1. Cd5SSe3Te in R3m: vdW-DF3-opt1 calculated band gap 0.00 eV
2. hexagonal diamond Si in P6_3/mmc, +3% biaxial strain in the (10-10) plane, other dimensions held: rSCAN calculated band gap 0.37 eV; vs observed: unstrained Si (4-layer polytype, P63/mmc): band gap 1.2 eV (optical transmission)
3. Ti3NbC2 in R-3m: r2SCAN calculated band gap 0.00 eV
4. Ba2OTe in P4/nmm: r2SCAN+D4 calculated band gap 2.18 eV; vs observed: optical gap 2.93 eV (for light polarised perpendicular to c, at an unstated temperature, by optical absorption, on a thin flake of a single crystal)